compound  space group  functional  mean atomic volume [Å³/atom]  lab value
LiBiSe2  R-3m  PBEsol  23  -
Bi2Te  P-3m1  r²SCAN  36  -
CsInBr2  P4/mmm  vdW-DF-cx  34  -
Hf5N4Se4  P2/m  r²SCAN+rVV10  17  -
Pa2Sb3Te  P4mm  r²SCAN+rVV10  28  -
MgIr7  Fm-3m  r²SCAN  14  -
Hf2WB2  P4/mbm  r²SCAN  13  -
ordered Sr0.5Ca0.5ZrO3  Pmc21  r²SCAN  13  -
LiFe2Ir2P12  C2/m  r²SCAN  14  -
NaCaP  P4/nmm  r²SCAN  23  -
BaCa2Si  I4/mcm  r²SCAN  34  -
ordered K0.5Li0.5BeF3  I4  r²SCAN  14  -
Zr6N  R-3  r²SCAN  21  -
SrSnO3  R-3  r²SCAN+rVV10  15  SrSnO3 (Pnma): volume 13.13 Å³/atom (diffraction)
K3SeF  Pnma  r²SCAN+rVV10  26  -
Na3TbTl4  I-4m2  r²SCAN  26  -
AgAuBr2  Pccm  vdW-DF-cx  26  -
BrF3  P212121  r²SCAN+rVV10  15  BrF3 (Cmc21): volume 16.07 Å³/atom (diffraction)
SiS2-type BeCl2  -  r²SCAN  24  volume 22.58 Å³/atom (diffraction)
ordered Ba0.5Ca0.5CO3  R-3  r²SCAN  14  Ba0.5Ca0.5CO3 (P21): volume 13.45 Å³/atom (diffraction)
Zr3TlN  Pm-3m  r²SCAN+rVV10  18  -
alpha-quartz-type BAsO4  -  PBEsol  10  volume 10.25 Å³/atom (diffraction)
BaTa2S4  Pmm2  r²SCAN+rVV10  22  -
KAgSe  P63/mmc  r²SCAN+rVV10  26  KAgSe (P4/nmm): volume 25.84 Å³/atom (diffraction)